At the r2SCANh level, ordered Sn0.75Ge0.25S (space group #146) shows a computed Eg^dir of 2.08 eV, a computed SOC-corrected band gap of 2.05 eV, a D_calc of 4.58 g/cm3 and an energy above the lowest-energy combination of other phases of 27 meV per atom. Experiment gives Sn0.75Ge0.25S (Pnma) a smallest direct gap of 1.31 eV (nanostructure, diffuse reflectance) and a band gap of 1.27 eV (nanostructure, diffuse reflectance). According to HSE06, ZnGa2GeN4 (space group #31) has a computed Eg^dir of 3.23 eV. As measured, ZnGa2GeN4 (alloy, P63mc) has a band gap of 3.02 eV. At the HSE06 level, ZnRh2O4 (space group #227) shows a computed Eg^dir of 2.90 eV. When it is measured, the band gap is 2.1 eV (normal spinel, approximate; ligand-field gap). At the HSE06 level, CdAs2Cl2 (space group #166) shows a computed Eg^dir of 1.85 eV. According to HSE06, weberite-type Ag2Te2O7 has a computed Eg^dir of 0.70 eV. According to HSE06, GeS2 (space group #137) has a computed Eg^dir of 2.46 eV and a computed SOC-corrected band gap of 2.27 eV. Measurements on GeS2 (phase not stated) find a band gap of 3.4 eV. At the HSE06 level, Cs2PbGe (space group I-42d) shows a computed Eg^dir of 1.12 eV and a computed SOC-corrected band gap of 1.02 eV. At the HSE06 level, MoB2S4 (space group #156) shows a computed Eg^dir of 2.46 eV and a computed SOC-corrected band gap of 1.89 eV. According to HSE06, Na2CaNb4O8 (space group #13) has a computed Eg^dir of 2.42 eV, a D_calc of 5.59 g/cm3 and an energy above the lowest-energy combination of other phases of 9 meV per atom. According to HSE06, CsRb5BaSi8O20 (space group #6) has a computed Eg^dir of 5.92 eV and a computed SOC-corrected band gap of 5.78 eV. According to PBEsol, La4Ti3O12 (space group R-3) has a computed Eg^dir of 2.99 eV. Experiment gives it a band gap of 3.9 eV (powder, diffuse reflectance). According to r2SCAN+rVV10, Ca3GeSe4 (space group #123) has a computed Eg^dir of 1.07 eV. According to HSE06, ordered Hg0.5Zn0.5S (space group #160) has a computed Eg^dir of 1.39 eV, a D_calc of 6.00 g/cm3 and an energy above the lowest-energy combination of other phases of 33 meV per atom. According to HSE06, Mg6BiSbN2 (space group #225) has a computed Eg^dir of 1.55 eV. At the HSE06 level, SrMnO3 (space group #221) shows a computed Eg^dir of 1.98 eV, a computed SOC-corrected band gap of 1.97 eV, a D_calc of 5.86 g/cm3 and an energy above the lowest-energy combination of other phases of 48 meV per atom. In the lab, SrMnO3 (4H hexagonal perovskite, P63/mmc) shows a band gap of 2.5 eV (film, UV-Vis transmission). According to HSEsol, Mg2TaCu3As4 (space group #111) has a computed Eg^dir of 1.90 eV, a computed SOC-corrected band gap of 1.25 eV, a D_calc of 5.93 g/cm3 and an energy above the lowest-energy combination of other phases of 123 meV per atom.